Computed values

Cu(N₂)(AsF₆) (space group #33); HSE06; computed minimum vertical gap between the valence and conduction bands 4.50 eV; computed band gap in the presence of spin-orbit coupling 4.44 eV
B₉C₂N₉ (space group #8); HSE06; computed minimum vertical gap between the valence and conduction bands 2.69 eV
bismuth orthoborate (BiBO₃) (space group #19); HSEsol; computed minimum vertical gap between the valence and conduction bands 4.90 eV; crystal density 7.02 g/cm3; decomposition energy ΔE_d (compound minus competing phases) 37 meV per atom
Ca6Sn2O (space group Fm-3m); HSE06; computed minimum vertical gap between the valence and conduction bands 0.79 eV; computed band gap in the presence of spin-orbit coupling 0.64 eV
cadmium gallium oxide spinel; HSE06; computed minimum vertical gap between the valence and conduction bands 3.51 eV; computed band gap in the presence of spin-orbit coupling 3.40 eV; crystal density 6.57 g/cm3; decomposition energy ΔE_d (compound minus competing phases) -5 meV per atom [experiment: band gap = 3.5 eV (powder, diffuse reflectance), density = 6.62 g/cm³ (spinel, X-ray density)]
Sn4Se3S (space group R3m); HSE06; computed minimum vertical gap between the valence and conduction bands 0.65 eV; computed band gap in the presence of spin-orbit coupling 0.46 eV; crystal density 5.44 g/cm3; decomposition energy ΔE_d (compound minus competing phases) 48 meV per atom [experiment: Sn4Se3S (alloy, Pnma): band gap = 0.94 eV (300 K), band gap = 0.99 eV (77 K)]
lithium orthotitanate (Li₄TiO₄) (space group #63); HSE06; computed minimum vertical gap between the valence and conduction bands 6.54 eV
BeSiB₂N₄ (space group #7); HSE06; computed minimum vertical gap between the valence and conduction bands 6.63 eV; crystal density 3.42 g/cm3